Simulation summary

- NaZnMoO4(OH) (space group P212121): r²SCAN+rVV10 calculated minimum direct band gap 3.58 eV
- TiRh7 (space group Fm-3m): r²SCAN formation energy per atom -0.4 eV atom⁻¹
- tetragonal Cd5Te4Cl2 (space group No. 115): r²SCAN+rVV10, averaged at 300 K average effective mass of holes 0.69 m0
- tetragonal Sr4As2O (space group No. 139): r²SCAN+rVV10 static dielectric constant ε_0 31
- hexagonal Mg3AuCd3Ga2 (space group No. 189): r²SCAN calculated bandgap energy 0.0 eV
- cubic Cs2TlIrBr6 (space group No. 225), element: Cs: r²SCAN, harmonic lowest Γ-point optical phonon frequency (r2SCAN, negative if imaginary) 16 cm⁻¹, highest optical phonon frequency at the Gamma point calculated with r2SCAN without LO/TO splitting 205 cm⁻¹, r2SCAN minimum phonon frequency ω_min over cell-doubling modes (< 0 if imaginary) 18 cm⁻¹, r2SCAN most negative phonon frequency (0 if no imaginary modes) 0 cm⁻¹, r²SCAN maximum phonon frequency ω_max 218 cm⁻¹, average phonon frequency (r2SCAN) 86 cm⁻¹
- rhombohedral La2CoAlO6 (space group No. 148): r²SCAN+U mean atomic volume 11 Å³ per atom
- orthorhombic Li7Ba2Zn (space group No. 44): PBEsol formation energy per atom 0.0 eV atom⁻¹
- CsIn3 (space group I-4m2): G₀W₀@r²SCAN (with r²SCAN's spin-orbit coupling added) calculated lowest direct G₀W₀ quasiparticle gap including SOC 0.41 eV, calculated difference between the direct and fundamental band gaps (G0W0+SOC) 0.16 eV
- trigonal BaTlGeH (space group No. 156): PBEsol mean atomic volume 24 Å³ per atom
- trigonal NaPrCl4 (space group No. 143): r²SCAN+rVV10 mean atomic volume 23 Å³ per atom
- cubic RaZrS3 (space group No. 221): derived from perturbation theory for the dielectric response (r²SCAN) greatest of the three principal refractive indices 2.91, maximum principal value of the zirconium Born effective charge tensor 8.03 e
- tetragonal SrIn3Ge (space group No. 107), compare: mixture: PBE volume per atom (PBE) 28.75 Å³ per atom, formation energy ΔE_f at the Perdew–Burke–Ernzerhof level -0.240 eV atom⁻¹
- hexagonal LiMg3In2 (space group No. 189): r²SCAN density ρ 3.88 g/cm3, signed distance to the hull of all other phases (positive above) 60 meV atom⁻¹, cohesive energy per atom 2.06 eV atom⁻¹, density of states at the Fermi energy 0.32 per eV per atom
- triclinic silver dimolybdate: HSE06 calculated minimum direct band gap 3.13 eV [experiment: smallest direct gap 2.71 eV (diffuse reflectance)]
- cubic Na2Pb2O3 (space group No. 199): G0W0 with spin-orbit coupling calculated bandgap energy 1.8 eV
- cubic La3AlCl3 (space group No. 221): PBEsol phonon contribution to the resistivity at T = 300 K along the best-conducting axis 25.19 micro-ohm cm, ρ_max/ρ_min over crystal directions 1.00, electron-phonon resistivity at 77 K in the Ziman approximation 4.21 micro-ohm cm, phonon-limited (1/ρ)(dρ/dT) at T = 300 K 0.363 % per K, electron mean free time in the Drude model at 300 K 32.3 fs, plasma frequency (PBEsol) 2.45 eV
- AlPS4 (space group P222): HSE06 calculated minimum direct band gap 3.73 eV
- GeSiHI (space group P3m1): G0W0 with spin-orbit coupling calculated bandgap energy 1.9 eV
- rock-salt TiN (space group Fm-3m): r²SCAN 300 K resistivity of 8-nm-wide square nanowires calculated with the r²SCAN functional 21.1 micro-ohm cm
- orthorhombic LuYSc2O6 (space group No. 31): r²SCAN modulus of rigidity 89 GPa, Young's modulus E 230 GPa
- trigonal Sr2OF2 (space group No. 156): r²SCAN magnetic moment 0.0 μB/atom
- NaBBr4 (space group Cmcm): r²SCAN+rVV10 mean atomic volume 28 Å³ per atom
- cesium hexaiodostannate double perovskite: r²SCAN+rVV10 highest hole effective mass in any crystal direction 1.16 m0, energy separation to the next band at the valence band maximum 0.00 eV, smallest splitting between the lowest and next conduction bands near the conduction band minimum 4.03 eV, minimum energy spacing between the highest and second-highest valence bands near the band edge 0.00 eV, abs(E_c↑ − E_c↓) 0.00 eV, splitting between the spin-up and spin-down valence band maxima 0.00 eV